Within rev-vdW-DF2, α-alane (AlH$_3$) is found to have a calculated least direct gap of 2.50 eV. When AlH3 (R-3c) is measured, the optical gap is 3.72 eV (powder, UV-vis diffuse reflectance absorption edge).
monoclinic Li$_2$In$_2$SiS$_6$ (Cc, monoclinic) (with r2SCAN cell and atomic positions) was studied in QSGW with the vertex, where its calculated least direct gap equals 4.14 eV. When it is measured, the band gap is 3.61 eV (powder).
Within PBE0, orthorhombic Cs$_4$Ge(P$_2$Se$_6$)$_2$ (Pca2$_1$, orthorhombic) (remark: it relaxed far from the starting structure) is found to have a calculated least direct gap of 3.20 eV.
Within r2SCANh, cesium silver bismuth chloride double perovskite (r2SCAN+rVV10 optimized structure) is found to have a calculated least direct gap of 3.83 eV.